DFT results

formula & space group & lab value & functional & remark & largest spin moment on one atom [μB] \\
\hline
CoAs2O6 & P-31m & ordered moment = 2.66 μB (for Co, low-temperature neutron powder diffraction) & EV93 & not the ground state & 2.684 \\